| compound | space group | system | theory | result | experiment |
|---|---|---|---|---|---|
| HfCuSn | F-43m | - | r2SCAN meta-GGA | mean atomic volume 19.5 Å³ per atom | - |
| layered LiRhO₂ | R-3m | temperature: 300 | r2SCAN meta-GGA | r2SCAN Boltzmann-transport lattice thermal conductivity κl along the best-conducting direction at 300 K 8.20 W/mK; r2SCAN-BTE orientationally averaged lattice thermal conductivity at 300 K in the isotopically pure limit 6.44 W/mK; τ_4ph⁻¹/τ_tot⁻¹ for heat-carrying modes (r2SCAN-BTE, T = 300 K) 32 %; phonon mean free path at which the normalized cumulative κL reaches 0.5 (BTE with r2SCAN, T = 300 K) 8.1 nm | - |
| PbTa₂V₂O₁₁ | R-3m | - | HSE06 hybrid DFT | computed min. direct gap 4.14 eV | PbTa2V2O11 (Cm): band gap = 2.24 eV (powder, UV-vis diffuse reflectance) |
| TlFeS₂ | C2/m | - | r²SCAN+rVV10 | crystallographic density Dx 5.75 g/cm^3; formation energy with respect to competing phases -31 meV per atom; E_coh per atom 3.92 eV per atom | TlFeS2 (raguinite): density = 6.4 g/cm³ (measured specific gravity) |
| CsLiBr₂ | P4/nmm | - | r²SCAN+rVV10 | magnetization M 0.00 μB/atom | - |
| MgCdGeSe4 | Pnma | - | r2SCAN meta-GGA | magnetization M 0.00 μB/atom | - |
| GeTe | Pmc2₁ | - | HSE06 hybrid DFT | computed E_gap 0.65 eV | GeTe (R3m): optical gap = 0.8 eV (crystalline, approximate absorption edge, probably Burstein-shifted above the true gap) |
| PaVB₂ | Pnma | - | r2SCAN meta-GGA | current spin polarization (I_maj − I_min)/(I_maj + I_min) 0.0 %; lowest Drude plasma frequency in any crystal direction 1.72 eV; maximum plasma frequency over all directions 1.92 eV; ρλ product 25.2 10⁻¹⁶ Ω m²; product of bulk resistivity and mean free path along the most favourable axis 22.3 10⁻¹⁶ Ω m²; highest ρλ among the transport axes 27.2 10⁻¹⁶ Ω m² | - |
| Ge₂TeO₆ | P-31m | - | a calculation of effective masses (r²SCAN on HSE06's structure, without spin-orbit coupling) | minimum eigenvalue of the hole effective-mass tensor 0.42 m_e; hole effective mass in the heaviest direction 0.59 m_e; energy separation between the highest and second-highest valence bands at the VBM k-point 2.16 eV; minimum energy separation to the next conduction band for states near the CBM 0.00 eV; smallest energy separation to the next band among states near the valence band maximum 1.93 eV | - |
| K3AgCl4 | R3m | - | r²SCAN+rVV10, for one domain at 0 K | absolute value of the piezoelectric charge constant d33 along the c axis 4.8 pC/N | - |
| Li₅NCl₂ | R-3m | - | r2SCAN meta-GGA | computed min. direct gap 2.67 eV | - |
| LuPt₂B | P6₂22 | - | r2SCAN meta-GGA | computed E_gap 0.00 eV | - |
| LiLaOTe | P4/nmm | - | r2SCAN meta-GGA | pressure coefficient of the mean refractive index 7.56 10⁻³ per GPa; highest photoelastic stress coefficient 4.2 per TPa; highest AO figure of merit for longitudinal acoustic waves 4.60 10⁻¹⁵ s³/kg; Brillouin figure (n⁷p²/ρv)_max 152.3 10⁻⁹ m² s/kg | - |
| MgHgAsO₄ | P-1 | - | the Bethe-Salpeter equation (on r²SCAN's bands) | lowest singlet exciton binding energy from the Bethe–Salpeter equation 0.921 eV; first bright exciton energy above S1 0.000 meV; splitting between the lowest singlet and the first non-dark singlet 0.000 meV; total oscillator strength f_tot of the first bright exciton 2.88 per nm³; oscillator strength of the first bright exciton along its strongest polarization direction 8.6 per nm³; E(S1) − E(T1) 533.3 meV | - |
| Ba₃O₂Te | I4/mmm | - | r2SCAN meta-GGA | mean atomic volume 29.0 Å³ per atom | - |
| Na₂SiN₂ | Pbcn | - | r2SCAN meta-GGA | mean atomic volume 12.4 Å³ per atom | - |
| RbZn₂AsTe | I4mm | - | HSE06 hybrid DFT | computed E_gap 1.60 eV | - |
| Li2BeSiO4 | I-42m | - | r2SCAN meta-GGA | mean atomic volume 8.6 Å³ per atom | Li2BeSiO4 (Pc): volume = 8.88 Å³/atom (diffraction) |
| LiBa2CuAs2 | P-6m2 | - | r2SCAN meta-GGA | computed min. direct gap 0.56 eV | - |
| Rb2Sr2Zn2Te7 | C2/m | - | r²SCAN+rVV10 | heat of formation -1.08 eV per atom | - |
| Ac₄Pb₃ | I-43d | - | r²SCAN+rVV10 | magnetization M 0.00 μB/atom | - |
| CsRuCuAs₂ | I-4m2 | compare: mixture | BEEF-vdW | BEEF-vdW formation energy -0.263 eV per atom; BEEF-vdW ensemble standard deviation of the formation energy 0.113 eV per atom; ensemble uncertainty of the reaction energy for formation from the competing phases 32 meV per atom; share of ensemble functionals that energetically favor it over the mixture of competing phases 1 % | - |
| ZrSnSe₂S₂ | P-3m1 | - | r²SCAN+rVV10 | mean atomic volume 24.6 Å³ per atom | - |
| Ra2LaNbO6 | C2/m | - | r2SCAN meta-GGA | mean atomic volume 16.8 Å³ per atom | - |
| Cs₃AgCl₂ | P4/mmm | - | r2SCAN meta-GGA | mean atomic volume 37.9 Å³ per atom | - |
| CuSe3Br | Pmna | - | r²SCAN+rVV10 | magnetization M 0.00 μB/atom | - |
| CsCu₃S₂ | P-3m1 | - | r²SCAN+rVV10 | magnetization M 0.00 μB/atom | - |
| YSnSbO₆ | Pna2₁ | - | HSE06 hybrid DFT | magnetization M 0.00 μB/atom | - |
| Li₅Cd₂Bi₅ | P4mm | - | r²SCAN+rVV10 | total solar absorptance of a smooth, flat surface 20 %; LSPR quality factor −ε′/ε″ (λ = 633 nm) 3.04; reflectivity at 633 nm 77 %; daylight transmittance at a film thickness of 10 nm 42 %; variation of reflectance R with polarisation at 633 nm 50 points | - |
| Cs₃Ga₈Sn | I-4m2 | - | r2SCAN meta-GGA | mean atomic volume 27.8 Å³ per atom | - |
| matlockite (PbClF) | P4/nmm | - | DFT (PBEsol) | computed E_gap 3.35 eV | optical gap = 4.59 eV (single crystal, transmission edge) |
| CsPd2As2 | C2/m | - | r²SCAN+rVV10 | heat of formation -0.55 eV per atom | - |